compound; symmetry; method; volume [Å³/atom]; expt.
defect chalcopyrite HgGa2Te4; I-4; r2SCAN+rVV10; 31.8; -
orthorhombic Al2W3O12; Pbcn, #60; DFT (r2SCAN); 15.4; -
TbMnO3; Pnma; r2SCAN+U; 11.4; volume = 11.49 Å³/atom (diffraction)
triclinic Pd2CrO6; P-1, #2; r2SCAN+rVV10; 11.2; -
tetragonal spinel CuRh2O4; -; DFT (r2SCAN); 10.9; volume = 10.76 Å³/atom (295 K, diffraction)
ZrPd3Si3; Cmcm; DFT (r2SCAN); 15.1; volume = 14.91 Å³/atom (295 K, diffraction)
tetragonal SrCu2O2; I4_1/amd, #141; DFT (r2SCAN); 14.6; -
Al(OH)2Br·2H2O; C2/c; r2SCAN+rVV10; 10.7; volume = 10.96 Å³/atom (296 K, diffraction)
monoclinic Ba2CrNbS6; C2/m, #12; DFT (r2SCAN); 23.1; -
MnP-type PtGe; Pnma, #62; DFT (r2SCAN); 16.4; volume = 16.14 Å³/atom (diffraction)
monoclinic NaDyNiWO6; P2_1, #4; r2SCAN+U; 11.3; volume = 11.36 Å³/atom (300 K, diffraction)
orthorhombic TaO(PO4); Pnma, #62; DFT (r2SCAN); 14.6; TaO(PO4) (P21/c): volume = 14.08 Å³/atom (diffraction)
BaPrMn2O5; P4/mmm; DFT (r2SCAN); 13.5; -
CuMg2O3; C2/m; DFT (r2SCAN); 9.4; -
orthorhombic EuH2; Pnma, #62; DFT (r2SCAN); 13.4; volume = 14.20 Å³/atom (diffraction)
CuV2S4; Fd-3m; DFT (r2SCAN); 17.1; -
monoclinic Mn(SCN)2; C2/m, #12; r2SCAN+rVV10; 17.4; volume = 18.02 Å³/atom (2 K, diffraction)
Dy3Ga2; I4/mcm; DFT (r2SCAN); 24.8; -
monoclinic CrMo2S4; C2/c, #15; DFT (r2SCAN); 16.6; CrMo2S4 (Cc): volume = 16.10 Å³/atom (diffraction)
CaFeP2O7; P-1; r2SCAN+U; 11.6; -
tetragonal Cu2ZnSiSe4; I-42m, #121; DFT (r2SCAN); 21.1; -
thenardite (Na2SO4); -; DFT (r2SCAN); 12.5; volume = 12.67 Å³/atom (diffraction)
rhombohedral LuBiO3; R3c, #161; DFT (r2SCAN); 15.2; -
rhombohedral BaGa2Sb2O7; R32, #155; DFT (r2SCAN); 18.1; -
monoclinic Ag5Co2F12; C2/m, #12; r2SCAN+U; 14.2; -
tetragonal ZnInGaS4; I-4, #82; DFT (r2SCAN); 22.8; -
trigonal Ho2O2S; P-3m1, #164; DFT (r2SCAN); 16.1; -
cubic BaSnO3; Pm-3m, #221; DFT (r2SCAN); 14.1; volume = 13.87 Å³/atom (diffraction)
Mg2NiO3; P-3m1; r2SCAN+U; 9.2; -
tetragonal Ta2Co; I4/mcm, #140; DFT (r2SCAN); 15.3; volume = 15.49 Å³/atom (diffraction)
monoclinic In3AsTeSe2; Cm, #8; r2SCAN+rVV10; 31.0; -
tetragonal Ag2InBS4; I-4, #82; DFT (r2SCAN); 20.2; -